DFT results

compound  space group  case  method  remark  result  lab value
CrAsTe  P213  (001) surface, 6.3 Å film  HSE06  -  largest single-site spin moment (m_max) 3.277 μB  -
Y3MoO6  R-3  -  LAK  -  largest single-site spin moment (m_max) 2.491 μB  -
shandite Co3Sn2Se2  R-3m  neutral Co vacancy, 28-atom cell  HISS  -  largest single-site spin moment (m_max) 1.800 μB  -
Fe2P2O7  C2/m  -  HSE06  -  largest single-site spin moment (m_max) 3.731 μB  -
CsCrTe2  R-3m  (11-20) surface, 8.3 Å film  HSEsol  -  largest single-site spin moment (m_max) 3.602 μB  -
MgLa2IrO6  P21/c  (010) surface, 5.6 Å film  r2SCAN  -  largest single-site spin moment (m_max) 0.505 μB  -
BaCuO6I  P312  -  r2SCAN+rVV10  -  largest single-site spin moment (m_max) 1.013 μB  -
MgZnV2O6  Amm2  -  PBEsol+SOC  -  largest single-site spin moment (m_max) 1.007 μB; maximum absolute m_orb over all atomic sites 0.024 μB; mixing energy relative to MgVO3 and ZnVO3 in the Cmcm structure -0.771 meV atom⁻¹  -
Rb3CrH6  Fm-3m  -  AM05  -  largest single-site spin moment (m_max) 2.953 μB  -
Ga2CrAlO6  R3  -  DD-RSH-CAM  -  largest single-site spin moment (m_max) 2.656 μB  -
SrCuF4  I4/mcm  -  PBEsol+D3(BJ)  -  largest single-site spin moment (m_max) 0.704 μB  -
potassium tetrafluoromanganate(III) (KMnF4)  P21/c  (010) slab, 11.5 Å film  BEEF-vdW  -  largest single-site spin moment (m_max) 3.696 μB  -
copper(II) tantalate (CuTa2O6)  Immm  -  LDA+U  -  largest single-site spin moment (m_max) 0.630 μB  -
β-beryllium oxide  -  Pt_Be defect, 12.5% Pt  PBEsol  doubtful  largest single-site spin moment (m_max) 0.883 μB  -
HMnNiO3  Cmc21  -  r2SCAN-L  -  largest single-site spin moment (m_max) 3.541 μB  -
OsHCl6  C2/m  -  rVV10  -  largest single-site spin moment (m_max) 1.515 μB  -
copper molybdate (CuMoO4)  Cmcm  (110) slab, 9.6 Å film  HSE03  doubtful: differences from other cells or methods may come from unequal k-meshes, smearings or other settings  largest single-site spin moment (m_max) 0.769 μB  -
KCrS2  P-3m1  (10-10) surface, 12.4 Å film  SCAN  -  largest single-site spin moment (m_max) 3.022 μB  -
Na3CrO4(100) surface  I-42m  7.5 Å film  HSE06  -  largest single-site spin moment (m_max) 1.654 μB  -
CeAgAs2  P4/nmm  -  r2SCAN  -  largest single-site spin moment (m_max) 0.564 μB  CeAgAs2 (orthorhombic HfCuSi2 derivative, Pbcm): ordered moment 1 μB (powder, for Ce, neutron diffraction)
InZnVF6(11-20) surface  P312  10.7 Å film  PBEsol  -  largest single-site spin moment (m_max) 1.616 μB  -
stannite-type CuMn2InSe4  I-42m  -  N12  -  largest single-site spin moment (m_max) 4.005 μB  -
β-InSe  P63/mmc  Ir substituting for Se, 1 in 16  r2SCAN+D3(BJ)  -  largest single-site spin moment (m_max) 0.305 μB  -
K2Ni3S4(010) surface  Fddd  5.0 Å film  PBEsol  -  largest single-site spin moment (m_max) 0.563 μB  -
VRu4Ge3  I4/mmm  (100) surface, 10.6 Å film  r2SCAN  -  largest single-site spin moment (m_max) 0.000 μB  -
VMoF6  P4/mmm  -  PBEsol  -  largest single-site spin moment (m_max) 2.230 μB  -
CsFeMo2O8  P-3m1  -  PBEsol  not the ground state  largest single-site spin moment (m_max) 3.888 μB  -
Cu2MnSiS4  Pmn21  -  LDA  -  largest single-site spin moment (m_max) 4.563 μB  ordered moment 4.1 μB (for Mn, 2 K, neutron powder diffraction)
chromium sulfide chloride (CrSCl)  Pmmn  2D sheet, 2 layers  r2SCAN+rVV10  -  largest single-site spin moment (m_max) 2.888 μB  -
CsCoF3(11-20) surface  P63/mmc  9.3 Å film  r2SCAN+rVV10  -  largest single-site spin moment (m_max) 2.674 μB  -
gadolinium fluoride (GdF3)  Pnma  (100) slab, 9.8 Å film  PBEsol+SOC  -  largest single-site spin moment (m_max) 6.760 μB; maximum absolute m_orb over all atomic sites 0.013 μB  -
Cd11RuTe12  C2  -  PBEsol  doubtful: the moment doesn't fit the electron count, so bands are partly filled on this k-mesh  largest single-site spin moment (m_max) 1.157 μB  -